SnS (P63mc) was studied in r2SCAN+rVV10, where its shear modulus equals 11 GPa and its Young's modulus equals 29 GPa. Measurements on SnS (Pnma) find a shear modulus of 23.11 GPa (polycrystal, 97% dense, ultrasonic speeds) and a Young's modulus of 39.6 GPa (ultrasonic pulse echo).
the B$_2$AsP (101) surface (I$\bar{4}$2d, tetragonal) was studied in r²SCAN (remark: may be polar), where its surface energy equals 1.99 J/m².
OsIn2Ga (P42/mnm) was studied in r2SCAN+rVV10, where its density equals 9.71 g/cm³, its energy above competing phases equals -5 meV/atom and its cohesive energy equals 4.36 eV/atom.
Within r²SCAN, the TaNi$_5$Be$_2$ (112) surface (P4/nmm, tetragonal) (without spin polarization) is found to have a work function of 4.55 eV.
NiTiF8 (Cmm2) (no spin) was studied in r2SCAN+rVV10, where its density equals 3.74 g/cm³ and its cohesive energy equals 4.30 eV/atom.
TlAl7Cr7HfSb8O48 (C2) was studied in r2SCAN+U, where its computed band gap equals 0.56 eV.
Within r2SCAN+rVV10, Sc$_2$Ge$_3$Br$_{12}$ (Pm, monoclinic) is found to have a density of 4.17 g/cm³, an energy above competing phases of 17 meV/atom and a cohesive energy of 3.46 eV/atom.
NaGaSi$_2$O$_6$ (Pbca, orthorhombic) was studied in BEEF-vdW, where its volume equals 10.9 Å³ per atom. In experiments on NaGaSi2O6 (C2/c), the volume is 10.40 Å³/atom (145 K, diffraction).
Within an estimate of Ce³⁺'s light (PBEsol ΔSCF and a learned potential's force constants, scaled to measurement), LaMgBePN4 (P1) (site: La2) is found to have an estimated energy of Ce³⁺'s 5d-4f emission of 1.83 eV.
RbSr2I5 (I4/mcm) was studied in GGA-PBEsol, where its density equals 4.74 g/cm³ and its energy above competing phases equals 13 meV/atom. Experimentally, RbSr2I5 (P21/c) has a density of 4.55 g/cm³ (single crystal, 2.5% Eu-doped).
ordered BeSn$_{0.5}$Ge$_{0.5}$P$_2$ (P222$_1$, orthorhombic) was studied in r2SCAN+rVV10, where its density equals 3.73 g/cm³, its energy above competing phases equals 16 meV/atom and its cohesive energy equals 3.99 eV/atom.
Within r²SCAN, Li4CuGaSe4 (P21/m) is found to have an electronic permittivity by r2SCAN of 5.85.
Within r²SCAN, CsPd$_2$Rh$_2$O$_8$ (P2$_1$/m, monoclinic) (remark: the magnetic order is undecided) is found to have a net magnetic moment of 0.08 μB per atom.
Within r²SCAN, bismuth dioxide (BiO$_2$) (P2$_1$, monoclinic) is found to have a formation energy of -1.04 eV per atom.
V7S13 (P1) was studied in r²SCAN, where its density equals 3.55 g/cm³, its energy above competing phases equals 23 meV/atom and its cohesive energy equals 4.63 eV/atom.
La3GdW6O24 (P1) was studied in HSEsol (remark: the magnetic order is undecided), where its largest atomic moment equals 6.89 μB, its magnetisation equals 0.17 T and its lead of parallel spins over the best other order equals 0.0 meV per magnetic atom.